Calculated properties

With MACE-MPA-0 (machine-learned potential), we obtain for hexagonal ZnIn2PbO6 in P-6m2 a volume per atom of 13.7 Å3/atom.
In the lab, unstrained SiO2 (P3121) shows a volume of 12.58 Å³/atom (diffraction). With PET-OMat-S (machine-learned potential), we obtain for alpha-quartz SiO2 (+3.6% equibiaxial strain in (0001)) a volume per atom of 14.1 Å3/atom.
Calculations on trigonal SnSi3C4 in P3m1 (+2% equibiaxial strain in (0001)) with HSE06@PBE yield a theoretical minimum direct band gap of 3.576 eV.
With GGA-PBE, we obtain for tetragonal Ba2ZrSnO6 in P4/mmm an average electron effective mass of 0.39 m_e.
With GGA-PBEsol, we obtain for a sheet of ZrSnS2Se2 an electronic DOS in a window of about ±0.2 eV centered on the Fermi energy of 0.141 states/eV per atom.
With HSE06@PBE, we obtain for cubic Al4PAs3 in P-43m a theoretical electronic band gap of 2.00 eV.
Calculations on a sheet of FeSe (+1% biaxial strain in its plane) with PET-OMAD-S (machine-learned potential) yield an E_strain of 1.915 meV per atom and a mean in-plane stress (σ_xx + σ_yy)/2 (negative in compression) of 0.912 N/m.
With HSE06@PBE, we obtain for tetragonal Zr3GeO8 in I-42m (+2% uniaxial strain parallel to [110]) a theoretical electronic band gap of 5.85 eV.